Computed values

[r2SCAN] Al2AsP (#115): shear modulus (Hill average) = 48.28 GPa, Young's modulus (Hill average) = 121.3 GPa, elastic constant C11 = 157.1 GPa, elastic constant C12 = 31.45 GPa, elastic constant C13 = 61.01 GPa
[PBEsol] tetragonal PdO (P42/mmc): shear modulus (Hill average) = 36.05 GPa, Young's modulus (Hill average) = 101.5 GPa, elastic constant C11 = 239.8 GPa, elastic constant C12 = 109.0 GPa, elastic constant C13 = 172.1 GPa, elastic constant C33 = 348.1 GPa
[MACE-MPA-0 (machine-learned potential)] Mo4InSe8 (#216): shear modulus (Hill average) = 32.15 GPa, Young's modulus (Hill average) = 84.34 GPa, elastic constant C11 = 110.9 GPa, elastic constant C12 = 56.44 GPa, elastic constant C44 = 35.91 GPa, Poisson's ratio (Hill average) = 0.312
[PBE] wurtzite InP: shear modulus (Hill average) = 31.33 GPa, Young's modulus (Hill average) = 80.17 GPa, energy relative to the R-3m structure = -100.0 meV/atom; vs measured: InP (F-43m): shear modulus 34.3 GPa (isotropic average of measured elastic constants), Young's modulus 89 GPa
[r2SCAN] HgMg3S2Se2 (#156): shear modulus (Hill average) = 17.21 GPa, Young's modulus (Hill average) = 46.67 GPa, elastic constant C11 = 78.62 GPa, elastic constant C12 = 45.56 GPa, elastic constant C13 = 36.74 GPa
[PET-OMat-S (machine-learned potential)] Ge3Si5 (#25): shear modulus (Hill average) = 54.19 GPa, Young's modulus (Hill average) = 130.7 GPa, Poisson's ratio (Hill average) = 0.206, Vickers hardness (empirical estimate) = 8.183 GPa, longitudinal speed of sound in a polycrystal = 6.509 km/s, transverse speed of sound in a polycrystal = 3.960 km/s
[PET-OMat-S (machine-learned potential)] KTiAsCl2 (#187): shear modulus (Hill average) = 9.06 GPa, Young's modulus (Hill average) = 24.92 GPa, elastic constant C11 = 49.12 GPa, elastic constant C12 = 44.03 GPa, elastic constant C13 = 14.28 GPa, elastic constant C33 = 59.96 GPa
[EAM (force field)] Fe2Co3Ni3 (#115): shear modulus (Hill average) = 60.32 GPa, Young's modulus (Hill average) = 160.7 GPa, elastic constant C11 = 193.2 GPa, elastic constant C12 = 143.7 GPa, elastic constant C13 = 143.1 GPa, elastic constant C33 = 193.0 GPa
[PET-MAD-S 1.6 (machine-learned potential)] ZrNb4C2N3 (#160): shear modulus (Hill average) = 117.4 GPa, Young's modulus (Hill average) = 306.5 GPa, elastic constant C11 = 415.4 GPa, elastic constant C12 = 180.7 GPa, elastic constant C13 = 202.7 GPa, elastic constant C33 = 366.1 GPa
[r2SCAN] NbP (#109) (remark: doubtful): shear modulus (Hill average) = 110.3 GPa, Young's modulus (Hill average) = 278.6 GPa, elastic constant C11 = 334.6 GPa, elastic constant C12 = 167.0 GPa, elastic constant C13 = 117.7 GPa, elastic constant C33 = 299.1 GPa; vs measured: C11 350 GPa (tetragonal non-centrosymmetric, single crystal, 77 K, ultrasound pulse-echo), C33 270 GPa (tetragonal non-centrosymmetric, single crystal, 77 K, ultrasound pulse-echo)
[SevenNet-l3i5 (machine-learned potential)] Rb2NaCrF6 (Fm-3m): shear modulus (Hill average) = 21.92 GPa, Young's modulus (Hill average) = 55.10 GPa, elastic constant C11 = 67.98 GPa, elastic constant C12 = 22.66 GPa, elastic constant C44 = 21.44 GPa
[PET-OMat-S (machine-learned potential)] NaLiBa2P2 (#189): shear modulus (Hill average) = 12.17 GPa, Young's modulus (Hill average) = 32.62 GPa, elastic constant C11 = 41.51 GPa, elastic constant C12 = 33.27 GPa, elastic constant C13 = 21.89 GPa, elastic constant C33 = 70.47 GPa
[MACE-MPA-0 (machine-learned potential)] Ta2Nb5C7 (#12): shear modulus (Hill average) = 189.1 GPa, Young's modulus (Hill average) = 480.1 GPa
[PET-OMat-S+D3(BJ) (machine-learned potential)] In2AlGaSb3As (#38): shear modulus (Hill average) = 23.89 GPa, Young's modulus (Hill average) = 61.74 GPa, Poisson's ratio (Hill average) = 0.292, Vickers hardness (empirical estimate) = 3.607 GPa, longitudinal speed of sound in a polycrystal = 3.929 km/s, transverse speed of sound in a polycrystal = 2.128 km/s
[PET-OMat-S (machine-learned potential)] Ru2IrNi (#156): shear modulus (Hill average) = 131.2 GPa, Young's modulus (Hill average) = 339.1 GPa, elastic constant C11 = 482.3 GPa, elastic constant C12 = 172.0 GPa, elastic constant C13 = 163.4 GPa, elastic constant C33 = 490.7 GPa
[PBE] InGaAlSb3 (#156) (remark: doubtful): shear modulus (Hill average) = 22.31 GPa, Young's modulus (Hill average) = 57.03 GPa, elastic constant C11 = 73.90 GPa, elastic constant C12 = 32.25 GPa, elastic constant C13 = 21.75 GPa, elastic constant C33 = 85.95 GPa
[PET-OMat-S (machine-learned potential)] PbAs2O6 (P-31m): shear modulus (Hill average) = 55.34 GPa, Young's modulus (Hill average) = 142.9 GPa, elastic constant C11 = 252.5 GPa, elastic constant C12 = 101.8 GPa, elastic constant C13 = 56.64 GPa, elastic constant C33 = 147.1 GPa
[PBEsol] L21 AlTaFe2: shear modulus (Hill average) = 148.7 GPa, Young's modulus (Hill average) = 369.8 GPa, elastic constant C11 = 441.0 GPa, elastic constant C12 = 140.0 GPa, elastic constant C44 = 147.5 GPa
[PBEsol] chalcopyrite MgSiAs2: shear modulus (Hill average) = 27.00 GPa, Young's modulus (Hill average) = 70.81 GPa, elastic constant C11 = 99.37 GPa, elastic constant C12 = 45.87 GPa, elastic constant C13 = 53.17 GPa
[PET-MAD-S 1.6 (machine-learned potential)] Ga3PAs2 (#44): shear modulus (Hill average) = 42.79 GPa, Young's modulus (Hill average) = 105.8 GPa
[PET-OMAD-S (machine-learned potential)] Ga2CS (#156): shear modulus (Hill average) = 55.87 GPa, Young's modulus (Hill average) = 138.7 GPa, elastic constant C11 = 209.8 GPa, elastic constant C12 = 62.30 GPa, elastic constant C13 = 30.29 GPa, elastic constant C33 = 156.0 GPa
[SevenNet-l3i5 (machine-learned potential)] Ca2TiZrO6 (#123): shear modulus (Hill average) = 86.85 GPa, Young's modulus (Hill average) = 222.0 GPa, elastic constant C11 = 278.3 GPa, elastic constant C12 = 138.2 GPa, elastic constant C13 = 85.25 GPa, elastic constant C33 = 326.1 GPa
[PET-MAD-S 1.6 (machine-learned potential)] B1 NbC: shear modulus (Hill average) = 104.5 GPa, Young's modulus (Hill average) = 269.5 GPa, elastic constant C11 = 495.4 GPa, elastic constant C12 = 71.99 GPa, elastic constant C44 = 62.39 GPa, Poisson's ratio (Hill average) = 0.289; vs measured: shear modulus 198 GPa (room-temperature experiment of Brown et al. 1966), Young's modulus 580 GPa, C11 620 GPa (rock salt, single crystal), C12 200 GPa (rock salt, single crystal), C44 150 GPa (rock salt, single crystal), Poisson's ratio 0.21 (fcc)
[PET-MAD-S 1.6 (machine-learned potential)] SrCdF4 (#166): shear modulus (Hill average) = 30.85 GPa, Young's modulus (Hill average) = 83.15 GPa, elastic constant C11 = 126.2 GPa, elastic constant C12 = 72.57 GPa, elastic constant C13 = 71.73 GPa, elastic constant C33 = 134.2 GPa